Calculated properties

crystal; symmetry; system; method; remark; result; experiment
TaWMo2S8; P3m1, trigonal; biaxial ε_∥ = +1%, (0001) plane; LAK; -; density of states within about 0.4 eV of the Fermi energy 0.175 states/eV per atom; -
SrCa2Tl2As4; C2/m, monoclinic; same cell size and shape as SrCa2In2As4; PET-OMat-S (machine-learned potential); without LO-TO splitting; maximum zone-center phonon frequency (no LO-TO splitting) 195 cm^-1; -
TaIrSi; F-43m, cubic; biaxial ε_∥ = -1.5%, (001) plane; HSE06 hybrid DFT; -; theoretical minimum direct band gap 1.760 eV; -
TiSn3S4Se4; P3m1; -; r2SCAN+D3(BJ); without LO-TO splitting; maximum zone-center phonon frequency (no LO-TO splitting) 338 cm^-1; -
MgHgZn2S4; R3m, rhombohedral; -; r2SCAN meta-GGA; -; effective mass of electrons 0.18 m_0; -
TaNb5; Cmmm, orthorhombic; -; GGA-PBEsol; -; volume 17.5 Å³ per atom; -
Pd4Mo; R-3m, rhombohedral; -; optB86b-vdW; -; volume 15.0 Å³ per atom; -
NbAl5; P6322; -; GGA-PBEsol; without LO-TO splitting; maximum zone-center phonon frequency (no LO-TO splitting) 371 cm^-1; -
RaCu2Cl6; Immm, orthorhombic; -; HSE06 hybrid DFT; doubtful: it relaxed to a cell whose proportions differ from the given one's by over 8%; lowest zone-center optical phonon frequency (negative if imaginary) 22.89 cm^-1; -
MgZr2N; C2/m, monoclinic; -; HISS; doubtful; theoretical E_gap 0.00 eV; -
Ti2IrGe5; C222, orthorhombic; -; rSCAN; -; E_f -0.26 eV/atom; -
Ba4Mg3ZnGe4; I-42m, tetragonal; -; GGA-PBEsol; -; E_f -0.55 eV/atom; -
Ga3NP2; I-4m2; -1% uniaxial strain along [001]; r2SCAN meta-GGA; -; volume 16.9 Å³ per atom; -
AlGa3GeO8; Cm; -; r2SCAN meta-GGA; -; "lowest zone-center optical phonon frequency (negative if imaginary) 113.7 cm^-1; one-third of the trace of the high-frequency dielectric tensor 3.466; n_∞ (orientational average) 1.862"; -
TeO2F2; P4/mmm; -; r2SCAN+rVV10; -; "density 3.658 g cm⁻³; average nearest-neighbour interatomic distance 1.852 Å; unit cell dimension a 3.734 Å; lattice parameter c 6.434 Å; average distance from the Te site to its 4 nearest neighbors 1.854 Å"; -
ZnAgIn; P4/nmm; -; GGA-PBEsol; -; lowest zone-center optical phonon frequency (negative if imaginary) 45.87 cm^-1; -
ZrAg2In; P4mm, tetragonal; -; MS1; -; "density of states within about 0.2 eV of the Fermi energy 0.581 states/eV per atom; avg. Fermi velocity v_F 4.693 10⁵ m/s"; -
LaIn4AgS8; R3m, rhombohedral; -; r2SCAN meta-GGA; without LO-TO splitting; maximum zone-center phonon frequency (no LO-TO splitting) 340 cm^-1; -
hexagonal Ni3In; -; -; PET-OMat-S (machine-learned potential); -; lowest zone-center optical phonon frequency (negative if imaginary) 79.18 cm^-1; -
SrAl3Si; I4mm, tetragonal; -; PET-MAD-S 1.6 (machine-learned potential); -; lowest zone-center optical phonon frequency (negative if imaginary) 110.6 cm^-1; -
K2AgSbO4; I-4, tetragonal; biaxial ε_∥ = -1%, (001) plane; r2SCAN meta-GGA; -; volume 18.1 Å³ per atom; -
BeCu2SnTe4; I-4, tetragonal; -0.8% uniaxial strain parallel to [100]; HSE06 hybrid DFT; -; "theoretical minimum direct band gap 1.079 eV; strain-induced change in total energy 0.266 meV/atom; uniaxial tensile stress (negative in compression) -0.391 GPa"; -
Sn2PbSi; P3m1, trigonal; at a pressure of 4.5 GPa; HSE06 hybrid DFT; -; density of states within about 0.2 eV of the Fermi energy 0.108 states/eV per atom; -
ScIn3; I4/mmm, tetragonal; -; MACE-MPA-0 (machine-learned potential); -; volume 23.4 Å³ per atom; ScIn3 (Pm-3m): volume 22.18 Å³/atom (diffraction)
rhombohedral BiFeO3; -; biaxial ε_∥ = -1%, (10-10) plane; GGA-PBEsol; -; "highest spin moment of any atom 3.503 Bohr magnetons; strain-induced change in total energy 0.991 meV/atom; mean biaxial stress (tension positive) -1.327 GPa"; unstrained BiFeO3 (R3c): ordered moment 3.8 μB (for Fe, approximate)
LaIrAl; P-62m, hexagonal; -; r2SCAN+rVV10+SOC; -; density of states within about 0.2 eV of the Fermi energy 0.725 states/eV per atom; -
PtAg3; Pm-3m, cubic; at a pressure of 4 GPa; DFT-LDA; without LO-TO splitting; maximum zone-center phonon frequency (no LO-TO splitting) 208 cm^-1; -
Pd3In; Pm-3m, cubic; +2% uniaxial strain parallel to [001]; HSE06 hybrid DFT; -; volume 16.1 Å³ per atom; -
CsSnFBr2; P2_1/m, monoclinic; at a pressure of 3 GPa; HSE03+SOC; -; volume 28.3 Å³ per atom; -
InAl2BN4; P-42m, tetragonal; at a pressure of 7.5 GPa; DFT-LDA; -; theoretical E_gap 2.25 eV; -
Sc4ZrC4; I4/m, tetragonal; -; GGA-PBEsol; without LO-TO splitting; maximum zone-center phonon frequency (no LO-TO splitting) 554 cm^-1; -
CdZnSeTe; Pmm2, orthorhombic; -; r2SCAN meta-GGA; -; theoretical E_gap 1.01 eV; -